Calculated properties

compound, space group, functional, remark, magnetic moment [μB/atom], expt.
CuMgInTe₃, C222₁, HSE, -, 0.00, -
Li3BN2, P42/mnm, r2SCAN+rVV10, -, 0.00, -
Sb₂SiO₅, Cmc2₁, HSE, -, 0.00, -
InMo₆Se₄S₄, P1, r²SCAN, -, 0.00, -
Sc₂CuGa₈, P4/mmm, BEEF-vdW, -, 0.00, -
C₄H₄O₃N₂, P2₁2₁2₁, r2SCAN+rVV10, -, 0.00, -
Dy₂Rh₆B, Fm-3m, r²SCAN, 4f moments left out, 0.00, -
CaMg₃Cd₈Te₁₂, P1, HSEsol, -, 0.00, -
MgNiGa₄, Cmcm, r²SCAN, -, 0.00, -
ordered ZnSe₀.₈S₀.₂, I-4m2, r²SCAN, -, 0.00, -
Sb₃AsS₆, Pmc2₁, r2SCAN+rVV10, -, 0.00, -
Ca₂MgCu₂, C2/c, r2SCAN+rVV10, -, 0.00, -
Pb₃Ti₂O₇, Cmc2₁, r2SCAN+rVV10, -, 0.00, -
Sc₃Sb, Cmcm, r2SCAN+rVV10, the magnetic order is undecided, 0.25, -
L10 FePt, P4/mmm, r²SCAN, -, 1.78, net moment = 1.7 μB/atom
Sr₂Pt₄SbAs₂, I-4m2, r²SCAN, -, 0.00, -
PdCr₇N₁₆, P-6m2, r²SCAN, the magnetic order is undecided, 0.08, -
nickel orthotitanate, Cmmm, r²SCAN, -, 0.00, -
(NO₂)₈TaSb₇F₄₈, Immm, optB86b-vdW, -, 0.00, -
Mn₇Sb₁₀O₁₈Br₈, P-1, r2SCAN+U+rVV10, -, 0.00, -
Rh₂ZrSi, Cmcm, r²SCAN, -, 0.00, -
Sr₃PtP₄, Immm, GGA-PBEsol, -, 0.00, -
Bi8Cd16Sb7AsO48, R3, r2SCANh, -, 0.00, -
TiNb₇, I4/mmm, LDA, -, 0.00, -